Simulation summary

## HfCrN2 (space group P-6), on the lattice of HfMoN2
WC results
remark: doubtful
DOS within ~0.4 eV of EF: 0.512 states/eV per atom

## δ-GaSe, +2.4% (0001) biaxial strain
HSE06@PBE results
calculated Eg (direct): 0.949 eV
expt.: GaSe (P63mc): band gap = 3.5 eV (film, 1 layer, 77 K, scanning tunnelling spectroscopy)

## WMoB2 (space group I-4m2)
PBE results
remark: doubtful: it includes the strain energy of another functional's geometry
E_form: -0.45 eV atom⁻¹

## BVCSn (space group R3m)
PBE+D3(BJ) results
mean atomic volume: 12.4 Å^3/atom

## orthorhombic BaF2 (space group Pnma)
HSE06@PBE results
calculated Eg (direct): 9.012 eV
expt.: BaF2 (fluorite, Fm-3m): smallest direct gap = 11.0 eV (single crystal, Γ15-Γ1 interband transition, above exciton peak, reflection spectra)

## anti-CdCl2-type Cs2O (space group R-3m), +1.2% biaxial strain in the (0001) plane
PBEsol results
static dielectric constant κ: 12.4

## Pd4ZnPb (space group P-6m2), cell parameters taken from Ni4ZnPb
PBE results
calculated bandgap: 0.00 eV

## Cu2Ti3TeP6O24 (space group R3), -1.5% biaxial strain in the (0001) plane
PBE0+D3(BJ) results
calculated bandgap: 2.90 eV

## W3MoSe6Te2 (space group P3m1), +1.5% (0001) biaxial strain
PBE+D3(BJ) results
calculated Eg (direct): 0.992 eV

## Pt3PdGeSi3 (space group Pm)
r²SCAN results
mean atomic volume: 15.4 Å^3/atom

## NbZr5N6 (space group C2/m)
LDA results
mean atomic volume: 11.4 Å^3/atom

## Si2CO6 (space group C222)
revPBE results
remark: doubtful
orientationally averaged effective hole mass (harmonic average): 2.362 mₑ